DFT results

formula, symmetry, case, functional, remark, result, measured
PdCu2Zn2, R-3m, -, PBEsol, -, V/N 12.8 Å³ per atom, -
SnC2O4, C2/c, "-1.5% biaxial strain in the (001) plane, other dimensions held", vdW-DF-cx, doubtful, harmonic mean of the directional hole effective masses 1.382 m_e, -
Sr2AlNbO6, Fm-3m, "+3% biaxial strain in the (001) plane, other dimensions held", HSE06, -, computed energy gap 4.43 eV, -
Fe2PtNi9, P4/mmm, -, LDA, -, V/N 10.6 Å³ per atom, -
BiS2, C2/m, -, HSE06+D3, -, computed E_g (direct) 1.909 eV, -
Ta3Co7FeAl, P3m1, -, PET-OMat-S (machine-learned potential), -, V/N 12.5 Å³ per atom, -
SiGe, I-4m2, -, LDA, -, ΔH_f 0.30 eV atom⁻¹, -
ScInN2, R-3m, -, PBEsol, -, bulk modulus B 196 GPa, -
NbCd3, Pm-3m, -, MACE-MPA-0 (machine-learned potential), -, longitudinal wave velocity of the polycrystalline aggregate 4.356 km s⁻¹; polycrystalline transverse sound velocity 2.412 km s⁻¹; Debye temperature from elastic constants 297.0 K, -
Cs2Cu2HfSe4, C222, -, PBEsol, -, electron effective mass 0.50 m_e, -
C10H8N2S, P-1, external pressure of 1.5 GPa, r2SCAN+D3(BJ), -, unit-cell edge length a 5.405 Å; cell length b 7.759 Å; cell length c 10.10 Å; crystal density 1.624 g/cm³; average distance from each atom to its closest neighbor 1.168 Å; shortest bond length from H to its first coordination sphere 1.077 Å, "C10H8N2S (P-1): a = 5.628, b = 8.359, c = 10.3 Å (120 K, X-ray diffraction, on the paper's own axes)"
Mo2W5, R-3m, in the Ta2W5 lattice, HISS, -, computed energy gap 0.00 eV, -
Cd4SSe3, Pmm2, -, BLYP+D3(BJ), -, bulk modulus B 57 GPa, -
TaMo2Si3C6, P3m1, -, r2SCAN, -, mean density of states in a window of roughly ±0.4 eV centred on E_F 0.399 states/eV per atom, -
Al4NP2Sb, Amm2, -, BEEF-vdW, -, ΔH_f -0.35 eV atom⁻¹, -
RuIrCuZn, F-43m, -, LDA, -, average v_F 2.252 10⁵ m/s, -